Calculations on Hf₂TiN in Immm with DFT (r2SCAN) yield a ΔH_f of -1.02 eV/atom.
With DFT (r2SCAN), we obtain for vanadium monoselenide in P6₃/mmc a phonon MFP at 50% of cumulative κ_L at room temperature from the Boltzmann transport equation with r2SCAN of 24.0 nm and a four-phonon contribution to the total scattering rate of heat-carrying phonons at room temperature (BTE, r2SCAN) of 10.5 %.
With r2SCAN+rVV10, we obtain for MoO3 in Ama2 an average volume per atom of 12.4 A^3/atom. In experiments on MoO3 (Pnma), the volume is 12.68 Å³/atom (diffraction).
Calculations on Zn₂Ge₅N₈ in Cmc2₁ with DFT (r2SCAN) yield a G-modulus of 94 GPa and a modulus of elasticity of 237 GPa.
Calculations on Bi6CdTe4 in R-3m with r2SCAN+rVV10 yield a ΔH_f of -0.20 eV/atom.
Calculations on Pb₇Ti₄Sn₃O₂₁ in R3 with DFT (r2SCAN) yield a ΔH_f of -2.11 eV/atom.
Calculations on Mn₅Fe₄Sb₂Se₅ in I4/mmm with DFT (r2SCAN) (remark: the magnetic order is undecided) yield a largest local moment of 4.46 Bohr magnetons, a magnetisation μ_0M of 0.24 T, an absolute DOS spin polarization at E_F of 35 % and an energy gain of the FM state over the most stable alternative spin configuration of -28 meV per magnetic atom.
With DFT (r2SCAN), we obtain for CaLaSiI3 in P-3m1 an absolute reflectance anisotropy between polarizations at 555 nm of 14 points.
With hybrid DFT (HSE06), we obtain for CuAuAs₂Te₂ in Cc a computed direct band gap of 0.88 eV.
With DFT (r2SCAN), we obtain for MgSb2O4 in P42/mbc a ΔH_f of -1.91 eV/atom.
Calculations on CaZnTaN₃ in Cc with hybrid DFT (HSE06) yield a magnetization M of 0.00 μB/atom.
With AMSET without the carriers' screening of phonons (r2SCAN's bands fitted to HSE06's, with spin-orbit coupling), we obtain for Zn₁₃Sb₁₀ in C2 (temperature: 600, bands: hse06, carriers: holes, doping: 19) a fraction of hole scattering due to polar phonons in the pure crystal at 600 K of 90 %, a Fröhlich scattering rate for holes in the pristine material at 600 K of 46.0 per ps, a hole conductivity σ_p from AMSET (10¹⁹ holes/cm³, 600 K) of 108 S/cm and an AMSET-predicted Seebeck coefficient α at n_h = 10¹⁹ cm⁻³ and T = 600 K of 365 uV/K.